C6H4N2Se (P2_1/c), at 1.5 GPa | SOGGA11 | calculated minimum direct band gap: 3.362 eV
reidite (ZrSiO4) (I41/a), at 16 GPa | LDA | calculated minimum direct band gap: 4.455 eV
Br6K2Ti (I4/m) | LDA | calculated minimum direct band gap: 1.466 eV
Cd5S5SnTe (P3m1), constrained to the Pb5SnS5Te lattice | BEEF-vdW | calculated minimum direct band gap: 0.841 eV
O5Ta2 (Cmmm) | HSE | calculated minimum direct band gap: 4.288 eV; vs experiment: O5Ta2 (Amm2): band gap = 4.0 eV (powder, diffuse reflectance)
BrCl3Cs2Sn (I4mm) | LDA (VWN) | calculated minimum direct band gap: 1.422 eV
Cd4Hg2SSeTe4 (C222), +0.5% (001) biaxial strain | CAM-B3LYP | calculated minimum direct band gap: 3.120 eV
Cd2Pb2S3Te (Amm2) | HSE | calculated minimum direct band gap: 1.698 eV
La2NiPtO6 (P21/c), spins alternating (001) planes | HSE | calculated minimum direct band gap: 3.353 eV | largest single-site spin moment (m_max): 1.697 Bohr magnetons
CuLuO3 (Pbcm) | HSE | calculated minimum direct band gap: 2.615 eV | optical transition energy (median): 4.873 eV
Cu3AgZn2Si2Te8 (C2), +0.5% biaxial strain in the (010) plane | r²SCAN | calculated minimum direct band gap: 0.469 eV
Br3Cl3Ti2 (Amm2), +3% (010) biaxial strain | LDA (remark: doubtful: the gap is so narrow that the bands may be crossed or inverted) | calculated minimum direct band gap: 0.117 eV
Pb4SSeTe2 (I-4) | GGA-PBEsol | calculated minimum direct band gap: 0.462 eV
Cd4MgS2Se3 (R3m) | GW (G₀W₀@r²SCAN) | calculated minimum direct band gap: 1.910 eV
C5H9NO3S (P1), at 1.5 GPa | DD-r²SCANH | calculated minimum direct band gap: 7.551 eV
C6H7FO3 (P1), at 4 GPa | DD-r²SCANH | calculated minimum direct band gap: 9.132 eV